Computed values

compound; space group; system; theory; remark; result; expt.
La8SiBi5; I-4; neutral Si-on-Bi antisite (site 2 of 2), simulation box of 28 atoms; hybrid DFT (HSE06); -; density of states within about 0.4 eV of the Fermi level 0.767 states/eV per atom; -
Ti2RhS4; C2/m; (001)-oriented surface, 10.4 Å thick; DFT (LDA); -; density of states within about 0.2 eV of the Fermi level 0.560 states/eV per atom; -
Ni5Si2; P2/m; Ag-on-Ni substitution (11-fold site), sublattice concentration 1/20; DFT (r2SCAN); -; density of states within about 0.4 eV of the Fermi level 0.530 states/eV per atom; -
Co4Pd; P-3m1; -; BEEF-vdW; -; "density of states within about 0.2 eV of the Fermi level 0.841 states/eV per atom; spin polarisation near the Fermi level -65.11 %; largest spin moment on one atom 1.747 μB"; -
CaScTaIr2; I-4m2; -; DFT (r2SCAN); -; formation energy -0.7 eV/atom; -
rhombohedral BaBiO3; R-3; (11-20) surface, 9.3 Å film; vdW-DF2; -; electron affinity 4.7 eV; -
Zn4SSeTe2; R3m; -; DFT (r2SCAN); -; "lattice constant a 4.127 Å; lattice constant c 40.33 Å"; -
IrRh2Co5; C2221; -; DFT (r2SCAN); -; mean distance from Ir to its 12 nearest neighbours 2.600 Å; -
In3Te4; R-3m; Au substituting for In (site 2 of 2), 1 in 12; DFT (r2SCAN); doubtful; density of states within about 0.4 eV of the Fermi level 0.292 states/eV per atom; -
CaIn2Ga2; I4/mmm; (100)-oriented surface, 9.1 Å thick; HISS; doubtful: it includes the strain energy of another functional's geometry; surface energy 0.6 J/m2; -
tetragonal strontium titanate; I4/mcm; Na-on-Ti substitution, sublattice concentration 1/8; OFR2; doubtful: the moment doesn't fit the electron count, so bands are partly filled on this k-mesh; "net spin moment of the cell 1.627 μB; largest spin moment on one atom 0.200 μB"; -
InSiTe3; -; neutral In-on-Si antisite in a sheet, simulation box of 30 atoms; DFT (r2SCAN); -; "height between the outermost atoms 3.923 Å; mean outward shift of the defect site's first shell of neighbours 0.222 Å; largest shift of a host atom 0.308 Å"; -
CuAg2Ni3O6; C2/m; -; DFT-PBEsol; doubtful: it relaxed to a cell whose proportions differ from the given one's by over 8%; net magnetic moment 0.2 μB/atom; -
Nb6RuIn; Pm-3; -; DFT (LDA); -; density of states within about 0.4 eV of the Fermi level 0.817 states/eV per atom; -
MgCd2ZnS4; I-4; neutral Zn-on-Mg antisite, 32-atom simulation cell, with respect to the elemental phases; hybrid DFT (HSE06); doubtful: it includes the strain energy of another functional's geometry; formation energy 1.2 eV; -
Ta2NbMoCo12; C2; neutral Co-site vacancy (site 3 of 6), 32-atom simulation cell, with respect to the elemental phases; DFT-PBEsol; -; formation energy 2.2 eV; -
1T-PtS2; P-3m1; V substituting for Pt, 16.7% V; rVV10; doubtful; net spin moment of the cell 1.064 μB; -
CaLa2Ag6; P6/mmm; -; PET-OMat-S (machine-learned potential); -; formation energy -0.3 eV/atom; -
Cd5Hg2Se7; P1; neutral Cd-site vacancy (site 2 of 5), 28-atom simulation cell, with respect to the elemental phases; WC; doubtful: it includes the strain energy of another functional's geometry; formation energy 3.2 eV; -
Ge3Se4; C2/m; (110) surface, 7.1 Å film; DFT-PBEsol; -; density of states within about 0.2 eV of the Fermi level 0.347 states/eV per atom; -
HfZr2NbN4; P4/mmm; Bi-on-Zr substitution, sublattice concentration 1/8; AM05; -; density of states within about 0.4 eV of the Fermi level 0.349 states/eV per atom; -
ScTaFe4; F-43m; neutral C interstitial, 24-atom cell, from the pure elements; MACE-MPA-0 (machine-learned potential); -; formation energy 0.9 eV; -
ScMn3Ni6Cu6; R3; -; DFT-PBEsol; -; net magnetic moment 0.7 μB/atom; -
Li3AcAsP; C2/m; -; HISS; -; "hole mass (harmonic mean over directions) 0.370 m_e; shear modulus (Hill average) 42.24 GPa; Young's modulus (Hill average) 101.0 GPa; highest zone-centre vibration of the computed cell 424.5 cm⁻¹; Poisson's ratio (Hill average) 0.195; longitudinal speed of sound in a polycrystal 4.730 km/s"; -
Sn3Te; P4/mmm; -; v2-sregTM; doubtful; mean Fermi velocity 8.166 10⁵ m/s; -
TiAl3-type VPt3; -; In-on-vanadium substitution, sublattice concentration 1/9; DFT-PBEsol; doubtful: two programs disagree under PBEsol; "net spin moment of the cell 0.001 μB; largest spin moment on one atom 0.000 μB"; -
α-NiMoO4; C2/m; -; PBEsol+U; -; largest spin moment on one atom 1.645 μB; ordered moment = 1.62 μB (for Ni, 1.5 K, neutron powder diffraction)
InGaAl4Sb6; P1; -; hybrid DFT (HSE06); -; "calculated widest gap near the Fermi level 1.215 eV; calculated gap between filled and empty levels 1.215 eV"; -
AlBAs2; P-4m2; C-on-B substitution, sublattice concentration 1/8; DFT (r2SCAN); doubtful; "net spin moment of the cell 0.333 μB; largest spin moment on one atom 0.046 μB"; -
KCuFCl2; I4/mcm; (100)-oriented surface, 3.5 Å thick; hybrid DFT (HSE06); -; calculated band gap 0.0 eV; -
In3Ga2Te5; C2/m; neutral In-on-Te antisite (site 1 of 3), simulation box of 30 atoms; DFT (r2SCAN); -; density of states within about 0.4 eV of the Fermi level 0.336 states/eV per atom; -
ScRh4Ga3; Pmmm; neutral Ga vacancy (next to 6 Ga and 8 Rh), 32-atom cell; DFT-PBEsol; -; density of states within about 0.4 eV of the Fermi level 0.291 states/eV per atom; -